Simulation summary

r2SCAN+U gives CsNiO2F (Cmcm, #63) a formation enthalpy of -1.44 eV per atom. r²SCAN predicts that intermetallic UAu2Al2 (P4/nmm, #129) has a cell volume per atom of 19.9 A^3/atom. r2SCAN+rVV10 predicts that SrSn2As2 (R-3m) has a cell volume per atom of 27.5 A^3/atom. As measured, SrSn2As2 (R-3m) has a volume of 27.27 Å³/atom (diffraction). r2SCANh predicts that yttrium tantalum nitride (YTaN2) (P6_3/mmc, #194) has a cell volume per atom of 12.0 A^3/atom. r²SCAN gives CoNi4Zn2Ga2Ge2 (Immm, #71) a calculated VBM–CBM gap of 0.00 eV. r²SCAN gives intermetallic CuAg3Au3Ga2 (P-62m, #189) a cell volume per atom of 16.4 A^3/atom. r2SCAN+U predicts that the (1 1 4) surface plane of tetragonal scheelite bismuth vanadium tetraoxide (remark: perhaps lowered by a distortion) has a surface energy σ of 0.49 J/m^2. r²SCAN gives the (110) surface of Ta2Co2GaAs (I-42d) (no spin) a surface energy σ of 2.69 J/m^2. r²SCAN gives Lu8Zr7N6 (R-3m) a formation enthalpy of -1.14 eV per atom. r²SCAN gives samarium digermanate (Pnma, #62) a B0 of 99 GPa. r²SCAN predicts that magnesium aluminum tin nitride (MgAl3SnN5) (I-4, #82) has a Fröhlich coupling constant for electrons of 0.59, a binding energy of the large electron polaron of 56.7 meV, a phonon-renormalised electron mass (Fröhlich polaron) of 0.306 m₀, a clamped-ion dielectric constant ε∞ for polaron modeling of 4.84, an ε_static (polaron model input) of 8.8 and a mean longitudinal optical phonon energy ħω_LO of 95 meV. r2SCAN+rVV10 predicts that PbFCl-type lead fluoride iodide has a shear modulus of elasticity of 15 GPa and an elastic modulus (E) of 37 GPa. r²SCAN predicts that the (20-21) surface plane of intermetallic TaCo3 (P6_3/mmc, #194) has a surface energy σ of 2.83 J/m^2. HSE predicts that NdB3C3 (Pm-3n, #223) (remark: 4f levels left out) has a calculated minimum direct band gap of 2.26 eV and a calculated band gap including spin-orbit coupling of 0.95 eV. r²SCAN gives titanium silver carbide (Ti2AgC) (P6_3/mmc, #194) a D_calc of 6.34 g cm⁻³, a cohesive energy of 5.49 eV per atom and a total density of states (TDOS) at EF of 0.62 per eV per atom. r²SCAN predicts that beryllium tungsten nitride (Be3WN4) (Pnma, #62) has a formation enthalpy of -0.96 eV per atom. r²SCAN predicts that the (0 1 2) surface plane of bismuth iridium oxide (Bi23IrO36) (P1, #1) (remark: may be polar) has a surface energy σ of 0.39 J/m^2. r²SCAN gives the (01-15) surface of Sr3V2O8 (R-3m) an E_ads(H2O) of -1.01 eV. r²SCAN predicts that DyHoErYO6 (Ibca, #73) has a B0 of 156 GPa. r²SCAN gives intermetallic ZrIrZn (Cmcm, #63) a B0 of 172 GPa. r²SCAN gives Ni4Zn4As4H (Cm, #8) a formation enthalpy of -0.15 eV per atom. r²SCAN predicts that the (10-12) surface of AlZr3N2 (P63/mmc) has a surface energy σ of 1.87 J/m^2. r2SCAN+rVV10 predicts that TlBi4V5W4O32 (P1) has a cell volume per atom of 12.6 A^3/atom. HSE predicts that (CH4)(S8) (P4/n, #85) has a calculated minimum direct band gap of 3.38 eV. HSE gives Zn2GaPN4 (I-4, #82) a formation enthalpy of -0.51 eV per atom. DD-RSH-CAM with spin-orbit coupling predicts that CdCl2 (P-3m1) has a calculated DD-RSH-CAM minimum direct gap minus fundamental gap of 0.07 eV. r2SCAN+rVV10 gives ordered Sb2Te0.5Se2.5 (Pmn2_1, #31) a D_calc of 5.86 g cm⁻³, an E_compound − E_competing phases of 16 meV per atom and a cohesive energy of 2.97 eV per atom. r2SCAN+rVV10 predicts that TlIn2Ga2O6(AsO4) (R-3, #148) has a D_calc of 7.13 g cm⁻³, an E_compound − E_competing phases of 92 meV per atom and a cohesive energy of 4.47 eV per atom. r2SCAN+rVV10 predicts that Sb8Se9S3 (P-1) has a shear modulus of elasticity of 14 GPa and an elastic modulus (E) of 35 GPa. r²SCAN gives the (0001) surface plane of hafnium lead nitride (Hf2Pb2N) (P-3m1, #164) (remark: on (0001), next to Pb) a DFT-r2SCAN reaction barrier for H2 dissociation starting from the free molecule and clean surface of 2.19 eV, an energy of the H2 dissociation transition state with the r2SCAN functional of 2.19 eV and a r2SCAN final-state (FS) energy of H2 split into neighbouring adsorbates of 2.05 eV. r²SCAN predicts that intermetallic Hf3Os2Bi (P4/mmm, #123) has a D_calc of 15.71 g cm⁻³, an E_compound − E_competing phases of 142 meV per atom, a cohesive energy of 6.72 eV per atom and a total density of states (TDOS) at EF of 0.27 per eV per atom. r²SCAN predicts that the (001) surface of Mg2Ni2Al (I4/mmm) (no spin) has a surface energy σ of 0.76 J/m^2.